compound & symmetry & case & functional & remark & result & experiment \\
\hline
tetragonal Cs2NaFeBr6 & #139 & substitutional rubidium on the cesium site, sublattice concentration 1/6 & r2SCAN50 & not the ground state & calculated maximum gap around the Fermi energy 5.316 eV; calculated E_gap (HOMO-LUMO) 5.316 eV; total magnetization of the cell 15 Bohr magnetons; largest local spin magnetic moment μ_spin 4.270 Bohr magnetons & - \\
tetragonal cadmium indate & #141 & substitutional bismuth on the cadmium site, sublattice concentration 1/4 & PBEsol & - & calculated maximum gap around the Fermi energy 0.986 eV; calculated E_gap (HOMO-LUMO) 0.000 eV & - \\
BaTe & Pm-3m & - & r2SCAN & - & calculated maximum gap around the Fermi energy 1.197 eV; calculated E_gap (HOMO-LUMO) 1.197 eV & - \\
Hf2Pt2InSb & Fdd2 & neutral In vacancy, 24-atom cell & HSE06 & - & calculated maximum gap around the Fermi energy 0.585 eV; calculated E_gap (HOMO-LUMO) 0.000 eV & - \\
trigonal NaCrSe2 & #164 & - & HSE06 & - & calculated maximum gap around the Fermi energy 1.421 eV; calculated E_gap (HOMO-LUMO) 1.421 eV; largest local spin magnetic moment μ_spin 3.166 Bohr magnetons & NaCrSe2 (R-3m): ordered moment 2.36 μB (for Cr, powder neutron diffraction) \\
rhombohedral MgPb3S4 & #166 & neutral sulfur vacancy (next to 6 Pb), periodic cell with 32 atoms & r2SCAN & - & calculated maximum gap around the Fermi energy 0.592 eV; calculated E_gap (HOMO-LUMO) 0.592 eV & - \\
chalcopyrite zinc germanium arsenide & - & substitutional tungsten on the zinc site, sublattice concentration 1/8 & HSE06 & - & calculated maximum gap around the Fermi energy 0.452 eV; calculated E_gap (HOMO-LUMO) 0.452 eV & undoped ZnGeAs2 (chalcopyrite, I-42d): band gap 1.15 eV (300 K) \\
BaZrGeO5 & C2/c & Al substituting for Ge, 1 in 4 & SCAN+rVV10 & - & calculated maximum gap around the Fermi energy 3.224 eV; calculated E_gap (HOMO-LUMO) 0.994 eV & - \\
Cu2ZnSiS4 & Pmn21 & Br substituting for S (site 1 of 3), 1 in 16 & B1WC & - & calculated maximum gap around the Fermi energy 1.192 eV; calculated E_gap (HOMO-LUMO) 1.192 eV; total magnetization of the cell 1 Bohr magnetons; largest local spin magnetic moment μ_spin 0.253 Bohr magnetons & undoped Cu2ZnSiS4 (orthorhombic, wurtzite-derived, Pmn21): band gap 3.04 eV \\
orthorhombic BaPbSn2O6 & #25 & neutral antisite barium on the lead sublattice, periodic cell with 40 atoms & HSE06 & - & calculated maximum gap around the Fermi energy 2.731 eV; calculated E_gap (HOMO-LUMO) 2.731 eV & - \\
trigonal Ti2Sn3S10 & #164 & - & rev-vdW-DF2 & - & calculated maximum gap around the Fermi energy 0.318 eV; calculated E_gap (HOMO-LUMO) 0.318 eV & - \\
monoclinic PbSnSSe & #8 & - & LDA & - & calculated maximum gap around the Fermi energy 0.658 eV; calculated E_gap (HOMO-LUMO) 0.658 eV & - \\
trigonal MgZn2SeTe2 & #156 & neutral antisite zinc on the tellurium sublattice (next to 3 Mg and 1 Zn), periodic cell with 24 atoms & PBEsol & - & calculated maximum gap around the Fermi energy 0.376 eV; calculated E_gap (HOMO-LUMO) 0.000 eV & - \\
tetragonal AgZn2InS4 & #121 & - & AK13 & - & calculated maximum gap around the Fermi energy 2.358 eV; calculated E_gap (HOMO-LUMO) 2.358 eV & Ag0.5In0.5ZnS2 (alloy): optical gap 1.95 eV (solid solution of ZnS and AgInS2) \\
Na4AuCoO5 & Cmcm & - & r2SCAN & - & calculated maximum gap around the Fermi energy 1.727 eV; calculated E_gap (HOMO-LUMO) 1.727 eV & - \\
tetragonal Ca4GeSe5 & #79 & - & HSE06 & - & calculated maximum gap around the Fermi energy 2.898 eV; calculated E_gap (HOMO-LUMO) 2.898 eV & - \\
monoclinic Ge11Si & #5 & substitutional tin on the germanium site (site 4 of 8), sublattice concentration 1/33 & HSE06 & - & calculated maximum gap around the Fermi energy 0.731 eV; calculated E_gap (HOMO-LUMO) 0.731 eV & - \\
orthorhombic Cu2SiS3 & #36 & substitutional vanadium on the silicon site, sublattice concentration 1/6 & TPSSh & doubtful & calculated maximum gap around the Fermi energy 0.910 eV & undoped Cu2SiS3 (Cc): band gap 2.56 eV (powder) \\
VCoGe & F-43m & neutral Ge-on-V antisite, 24-atom cell & OFR2 & - & calculated maximum gap around the Fermi energy 0.702 eV; calculated E_gap (HOMO-LUMO) 0.000 eV & - \\
trigonal BaMnZnF6 & #149 & neutral xenon interstitial, periodic cell with 27 atoms & CAM-B3LYP & - & calculated maximum gap around the Fermi energy 8.030 eV; calculated E_gap (HOMO-LUMO) 8.030 eV; total magnetization of the cell 15 Bohr magnetons; largest local spin magnetic moment μ_spin 4.615 Bohr magnetons & - \\
orthorhombic ordered Ga0.75Al0.25P & #20 & - & r2SCAN+rVV10 & - & calculated maximum gap around the Fermi energy 1.832 eV; calculated E_gap (HOMO-LUMO) 1.832 eV & - \\
triclinic Sn2Si5CGe6 & #1 & - & r2SCAN & - & calculated maximum gap around the Fermi energy 0.619 eV; calculated E_gap (HOMO-LUMO) 0.619 eV & - \\
Ag5Hg4P8Cl5 & C2/m & neutral P vacancy (next to 1 Ag, 2 Hg and 1 P), 44-atom cell & HSE06 & doubtful: a missing or small moment may come from starting with too little spin, or none & calculated maximum gap around the Fermi energy 0.703 eV; calculated E_gap (HOMO-LUMO) 0.000 eV & - \\
rhombohedral ordered Hg0.75Zn0.25Te & #160 & substitutional vanadium on the zinc site, sublattice concentration 1/4 & HSEsol & doubtful: the moment doesn't fit the electron count, so bands are partly filled on this k-mesh & calculated maximum gap around the Fermi energy 0.219 eV; calculated E_gap (HOMO-LUMO) 0.000 eV; total magnetization of the cell 2.75 Bohr magnetons; largest local spin magnetic moment μ_spin 2.589 Bohr magnetons & - \\
orthorhombic Ca3SiO & #74 & substitutional sulfur on the silicon site, sublattice concentration 1/6 & HSE06 & - & calculated maximum gap around the Fermi energy 0.767 eV; calculated E_gap (HOMO-LUMO) 0.000 eV & undoped Ca3SiO (Imma): band gap 0.87 eV (powder, diffuse reflectance) \\
rhombohedral CsYbS2 & #166 & substitutional arsenic on the sulfur site, sublattice concentration 1/14 & HSE06 & 4f levels left out; 4f moments left out & calculated maximum gap around the Fermi energy 1.103 eV; calculated E_gap (HOMO-LUMO) 0.908 eV; total magnetization of the cell 1 Bohr magnetons; largest local spin magnetic moment μ_spin 0.335 Bohr magnetons & - \\
monoclinic Ag2BC11F10 & #8 & pair in the close arrangement & r2SCAN+D3(BJ) & - & calculated maximum gap around the Fermi energy 2.084 eV; calculated E_gap (HOMO-LUMO) 1.209 eV & - \\
α-Ga2O3 & R-3c & Au substituting for Ga, 6.25% Au & HSE06 & - & calculated maximum gap around the Fermi energy 2.435 eV; calculated E_gap (HOMO-LUMO) 2.435 eV; total magnetization of the cell 2 Bohr magnetons; largest local spin magnetic moment μ_spin 0.962 Bohr magnetons & undoped Ga2O3 (α, corundum, R-3c): band gap 5.1 eV \\
monoclinic CdC4N2H4Cl2 & #12 & substitutional tellurium on the chlorine site, sublattice concentration 1/4 & r2SCAN & - & calculated maximum gap around the Fermi energy 0.781 eV; calculated E_gap (HOMO-LUMO) 0.620 eV & - \\
enargite-type copper selenophosphate & - & - & BEEF-vdW & doubtful & calculated maximum gap around the Fermi energy 0.269 eV & band gap 1.35 eV (optical band gap) \\
monoclinic Ag3In2GaSe6 & #5 & substitutional cadmium on the indium site (site 1 of 3), sublattice concentration 1/4 & r2SCAN & - & calculated maximum gap around the Fermi energy 0.569 eV; calculated E_gap (HOMO-LUMO) 0.000 eV & - \\
FeCr2O4 & Cmcm & neutral Cr vacancy, 42-atom cell & HSEsol & - & calculated maximum gap around the Fermi energy 0.697 eV; calculated E_gap (HOMO-LUMO) 0.560 eV; total magnetization of the cell 4 Bohr magnetons; largest local spin magnetic moment μ_spin 4.118 Bohr magnetons & undoped FeCr2O4 (Fddd): band gap 2.5 eV (single crystal, 10 K, optical conductivity onset from reflectivity) \\